DFT results

We ran an estimate of Ce³⁺'s light (PBEsol ΔSCF and a learned potential's force constants, scaled to measurement) on Rb2GdScO4 [P-31m] (site: Gd1) and found that its estimated Ce³⁺ 5d–4f photoluminescence (PL) energy is 1.90 eV. We ran DFT (r2SCAN) on La3Nb8O24 (10-1) [#12] and found that its work function φ is 3.2 eV. We ran DFT (r2SCAN) on Co4AlB4 [#71] (remark: the magnetic order is undecided) and found that its maximum on-site magnetic moment is 0.34 μ_B, its magnetization is 0.00 T, its magnitude of the spin polarisation P at the Fermi energy is 0.00 % and its min(E_non-FM) − EFM is -2 meV per magnetic atom. When Y3GaO6 (110) [#36] is calculated with DFT (r2SCAN), the valence band maximum below the vacuum level is 5.6 eV. We ran r2SCAN+rVV10 on Zn2InTaN4 (110) [#121] and found that its surface energy per unit area is 2.1 J m-2. When VW (111) [#65] is calculated with DFT (r2SCAN), the work function φ is 4.4 eV. When Rb3Zr2I7 [#2] is calculated with r2SCAN+rVV10, the formation energy per atom is -1.4 eV/atom. When ThSi [Pnma] is calculated with DFT (r2SCAN), the formation energy per atom is -0.7 eV/atom. Experimentally, it has a formation enthalpy of -30.6 kcal/mol (298 K). When CrZrNb10Te16 [#6] is calculated with DFT (r2SCAN), the K0 is 53 GPa. We ran a learned potential (on structures that it relaxed and DFT didn't) on K2DyReO6 [Fm-3m] (ion: H, by: interstitial, directions: 3) and found that its energy barrier for interstitial hydrogen migration in three dimensions from a machine-learned interatomic potential is 0.73 eV. When HfWSe4Cl2 [#5] is calculated with hybrid DFT (HSE06), the theoretical minimum direct band gap is 1.48 eV and the theoretical band gap including spin-orbit coupling is 1.12 eV. When Bi4MgO8 [#2] is calculated with DFT (r2SCAN), the K0 is 88 GPa. We ran DFT (r2SCAN) on the neutral N vacancy in GaHf6N3 [#11] and found that its total magnetic moment difference (cell with one vacancy minus perfect cell) is 0.00 μ_B. We ran DFT (r2SCAN) on Hf2Ta4Rh5Ir2Sb7 (001) [#1] (remark: may be polar) and found that its surface energy per unit area is 1.7 J m-2. When Ba2Sr2NiFeMo2O12 [#47] is calculated with DFT (r2SCAN), the average volume per atom is 13 Å3/atom. We ran DFT (r2SCAN) on a (010)-oriented surface of BaGe (barium monogermanide) [#63] and found that its work function φ is 1.6 eV.